First-principles data

## Na2GeO3 (space group Cmc21)
HSE06@PBE results
calculated electronic band gap: 4.83 eV

## antifluorite sodium monosulfide (space group Fm3̄m, no. 225), +1.6% biaxial strain in the (001) plane
GW (G0W0@PBE) results
calculated minimum direct band gap: 4.048 eV

## K2PtF6 (space group P-3m1)
DFT (PBE) results
average volume per atom: 16.1 Å3/atom
expt.: volume = 14.81 Å³/atom (diffraction)

## alpha-tungstia (space group P4/ncc, no. 130)
DFT (PBEsol) results
unit cell dimension a: 5.249 Å
cell parameter along the c axis: 7.870 Å
density: 7.101 g/cm^3
mean NN distance: 1.826 Å
expt.: a = 5.288, c = 7.863 Å (diffraction); WO3 (P21/c): density = 7.16 g/cm³ (specific gravity)

## PtNiSi₂ (space group Pmc2₁, no. 26), -3.6% uniaxial strain along [010]
PET-OMAD-S (machine-learned potential) results
energy difference ΔE with respect to the unstrained lattice: 8.715 meV/atom
σ (uniaxial, tension positive): -5.858 GPa

## MnFePd3Ni3 (space group P-4m2), -1.6% biaxial strain in the (100) plane
DFT (PBEsol) results
magnetization M: 1.20 μ_B/atom

## LiNbO3-type zinc tin trioxide (space group R3c, no. 161), +2% uniaxial strain along [11-20]
DFT (PBEsol) results
average volume per atom: 11.4 Å3/atom

## ordered Ge₀.₂₅Si₀.₇₅ (space group P4̄m2, no. 115), +1% biaxial strain in the (100) plane
DFT (PBE) results
remark: without LO-TO splitting
ω_max(Γ): 473 1/cm
expt.: Ge0.25Si0.75 (diamond-type random alloy, Fd-3m): highest zone-centre phonon = 502 cm⁻¹ (film, 300 K, Raman scattering)

## Nb₃WO₈ (space group Cmmm, no. 65), -0.75% biaxial strain in the (100) plane
CHGNet 0.3.0 (machine-learned potential) results
remark: doubtful: it relaxed to a cell whose proportions differ from the given one's by over 8%
average volume per atom: 12.4 Å3/atom

## VMoN₂ (space group P6̄m2, no. 187), -0.5% biaxial strain in the (0001) plane
DFT (PBEsol) results
average volume per atom: 9.1 Å3/atom

## ordered W₀.₇₅Mo₀.₂₅O₃ (space group Pmm2, no. 25), -1.5% uniaxial strain along [010]
r2SCAN meta-GGA results
average volume per atom: 13.9 Å3/atom

## α-titanium (space group P6₃/mmc, no. 194), +1.5% uniaxial strain along [11-20]
r2SCAN meta-GGA results
electronic DOS in a window of about ±0.2 eV centered on the Fermi energy: 0.884 states/eV per atom
mean magnitude of the group velocity on the Fermi surface: 3.228 10⁵ m/s

## BaTiO3 (space group Amm2), at 3 GPa
GW (G0W0@LDA) results
calculated minimum direct band gap: 4.316 eV
expt.: BaTiO3 (tetragonal, P4mm) at ambient pressure: smallest direct gap = 3.05 eV (single crystal, 298 K, from k^2 extrapolation, optical absorption edge)

## Sn₂SiGeO₈ (space group Pmmm, no. 47), +1% uniaxial strain along [100]
r2SCAN meta-GGA results
mh* (harmonic average over directions): 1.724 m_0
energy difference ΔE with respect to the unstrained lattice: 1.101 meV/atom
σ (uniaxial, tension positive): 3.618 GPa

## InGaS2 (space group R3m), -2% biaxial strain in the (0001) plane
PBE+D3(BJ) results
average volume per atom: 23.0 Å3/atom

## 3R-gallium monoselenide, +1.5% biaxial strain in the (0001) plane, other dimensions held
rVV10 results
remark: doubtful: the gap is so narrow that the bands may be crossed or inverted
calculated electronic band gap: 0.07 eV
expt.: unstrained GaSe (R3m): band gap = 2.1 eV (Photoluminescence)